Simulation summary

triclinic GaBr2I (P-1), 2 GPa by LDA (remark: without LO-TO splitting) -> ω_max(Γ) 316 1/cm
Sc2RuIr (Fm-3m), on the lattice of Sc2RuCo by r²SCAN -> avg. NN distance rNN 2.732 Å, avg. NN distance at the Ir site (8 neighbors) 2.732 Å
wurtzite BN, -2.4% strain applied along the [11-20] axis by PET-MAD-S 1.6 (machine-learned potential) -> atomic volume 5.8 A^3/atom [experiment: unstrained BN (F-43m): volume 5.91 Å³/atom (diffraction)]
NaLi2YSb2 (P-3m1) by MACE-MPA-0 (machine-learned potential) (remark: without LO-TO splitting) -> ω_max(Γ) 351 1/cm
MnAgF6 (R-3) by LDA -> total magnetic moment per atom 0.25 μB per atom
tetragonal Li2PbGeS4 (I-42m) by vdW-DF3-opt2 -> calculated lowest direct band-gap energy E_dir 2.237 eV
rhombohedral KGeSb (R3m) by SG4 -> orientationally averaged effective hole mass (harmonic average) 0.257 m₀, VRH shear modulus G 18.43 GPa, Young's modulus E in the Hill approximation 45.49 GPa, stiffness matrix element C11 62.00 GPa, stiffness matrix element C12 17.38 GPa
rhombohedral Sn3H12GaN (R3m) by DD-r²SCANH -> calculated band gap 6.36 eV
CdZn3Se2STe (Cm) by r²SCAN -> minimum optical phonon frequency ω_min at the Γ point (imaginary modes negative) 54.83 1/cm
rhombohedral ordered Mg0.4Hg0.4Zn0.2Te (R3m) by GGA-PBEsol -> stiffness matrix element C13 27.11 GPa, stiffness matrix element C33 65.67 GPa, stiffness matrix element C44 11.62 GPa, Poisson's ratio (Hill) 0.347, longitudinal wave velocity of the polycrystalline aggregate 3.169 km s⁻¹, transverse sound velocity vt of the polycrystalline aggregate 1.535 km s⁻¹
tetragonal ordered ZrTiAs0.5Sb0.5 (I4mm) by r²SCAN -> density ρ 6.867 g/cm³, avg. NN distance rNN 2.769 Å, unit-cell parameter a 3.874 Å, unit-cell edge length c 15.30 Å, avg. NN distance at the As site (9 neighbors) 2.775 Å
tetragonal Li2CdSiSe4 (I-42m) by HSEsol -> atomic volume 23.2 A^3/atom
tetragonal Ga4BP5 (I-4m2) by HSE -> calculated lowest direct band-gap energy E_dir 1.427 eV
triclinic Mg5ZnTe2SSe3 (P1) by r²SCAN -> density ρ 3.617 g/cm³, avg. NN distance rNN 2.519 Å, unit-cell parameter a 7.356 Å, b-axis lattice constant 7.405 Å, unit-cell edge length c 8.087 Å, average distance from S to its 4 nearest neighbors 2.452 Å
orthorhombic Ti3Ru4Ta (Pmmm) by LAK (remark: doubtful: it includes the strain energy of another functional's geometry) -> E_form -0.77 eV/atom
cubic Ti3AuN (Pm-3m), ε_biax = +1% in the (001) plane by r²SCAN -> density ρ 8.368 g/cm³, avg. NN distance rNN 2.227 Å, minimum distance from N to its nearest neighbors 2.035 Å, distance from N to its farthest first-shell neighbor 2.079 Å, out-of-plane strain normal to (001) -1.122 %
cubic ordered Al0.25In0.75Se (Pm-3m) by r²SCAN (remark: doubtful: the cell and its end members may not have kept one structure) -> mixing energy relative to InSe and AlSe in the Fm-3m structure 36.02 meV per atom
trigonal CsKCdS2 (P3m1) by r²SCAN -> density ρ 3.541 g/cm³, avg. NN distance rNN 2.880 Å, unit-cell parameter a 4.861 Å, unit-cell edge length c 7.986 Å, avg. NN distance at the K site (7 neighbors) 3.139 Å
β-WP2 by LDA -> density of states N(E) averaged over approximately EF ± 0.2 eV 0.181 states/eV per atom
monoclinic CoAgInSe3 (Cm) by HSE (remark: not the ground state) -> avg. NN distance at the Co site (4 neighbors) 2.464 Å
cubic Ca3PbF8 (Pm-3m), (001) in-plane biaxial strain of +1.6%, no out-of-plane cell relaxation by WC -> calculated lowest direct band-gap energy E_dir 5.540 eV
calcite CaCO3 by PET-MAD-S 1.6 (machine-learned potential) -> orientation-averaged phonon thermal conductivity at 300 K 3.491 W/(m K), phonon thermal conductivity κph in the plane normal to c at 300 K 3.282 W/(m K), lattice contribution to the c-axis thermal conductivity at 300 K 3.909 W/(m K), lattice thermal conductivity (κxx + κyy + κzz)/3 at 300 K with one isotope per element 3.508 W/(m K) [experiment: thermal conductivity 4.5 W/(m K) (calcite, 298 K, orientation average from single-crystal values), thermal conductivity 4.6 W/(m K) (calcite, single crystal, in the basal plane, 273 K), thermal conductivity 0.0551 W/(cm K) (calcite, single crystal, along c, 273.2 K)]
Hf2Ti3ZrN6 (P-3m1) by r²SCAN -> E_form -1.89 eV/atom
monoclinic BaCoSO (P21/m) by HSEsol -> calculated band gap 3.05 eV [experiment: BaCoSO (Cmcm): band gap 1.3 eV (single crystal, 295 K, optical conductivity from reflectance)]